DFT results

Task: estimate the SOGGA result for monoclinic AcMnOTe2 [C2/m] (remark: not the ground state).
Answer: density of electronic states g(E) within roughly 0.4 eV on either side of the Fermi level 0.350 states/eV per atom, spin polarization around the Fermi energy 34.59 % and highest spin moment of any atom 3.958 μ_B

Task: estimate the PBEsol result for a (001)-oriented surface of tetragonal Li2AuSn2 [I4_1/amd] (9.8 Å film) (remark: doubtful).
Answer: density of electronic states g(E) within roughly 0.2 eV on either side of the Fermi level 0.468 states/eV per atom

Q: What does SevenNet-0 (machine-learned potential) give for ruthenium incorporated on the germanium sublattice in L12 Ni3Ge (1 in 8)?
A: The substitution energy is 1.40 eV.

Q: What does PBEsol give for a (001)-oriented surface of triclinic CrAu8Ag2 [P-1] (15.1 Å film) (remark: not the ground state)?
A: The net spin moment is 0.37 μ_B/atom.

Task: estimate the LDA result for tetragonal BaPbTaNbO6 [I4/mmm] (remark: doubtful: it includes the strain energy of another functional's geometry).
Answer: alloy formation enthalpy from the P4/mmm parent compounds BaPbTa2O6 and BaPbNb2O6 -6.098 meV per atom

Q: What does PBEsol give for Nb3GeC [Cmcm]?
A: The ΔH_f is -0.65 eV/atom.

Task: estimate the HISS result for niobium incorporated on the tantalum sublattice in hexagonal TaIrCo [P6_3/mmc] (25% Nb).
Answer: density of electronic states g(E) within roughly 0.4 eV on either side of the Fermi level 0.460 states/eV per atom

Task: estimate the LDA result for rhombohedral BiBr3 [R-3].
Answer: atomic volume 32.1 Å³ per atom
In the lab, BiBr3 (C2/m) shows a volume of 36.37 Å³/atom (diffraction).

Task: estimate the rev-vdW-DF2 result for InAlSe2 [Pnma].
Answer: ΔH_f -0.64 eV/atom

Task: estimate the HSE12+SOC result for a 2D slab of monoclinic HfZrPtSe6 [Cm] (2 layers).
Answer: calculated direct band gap 1.399 eV

Q: What does r2SCAN+rVV10 give for a (0001)-oriented surface of rhombohedral Fe4Co3 [R-3m] (5.7 Å film) (remark: doubtful)?
A: The spin polarization around the Fermi energy is -1.45 %.

Q: What does rVV10 give for monoclinic RhSbSe4 [C2/m] (remark: without LO-TO splitting)?
A: The highest phonon wavenumber at q = 0 (without LO–TO splitting) is 234 cm^-1.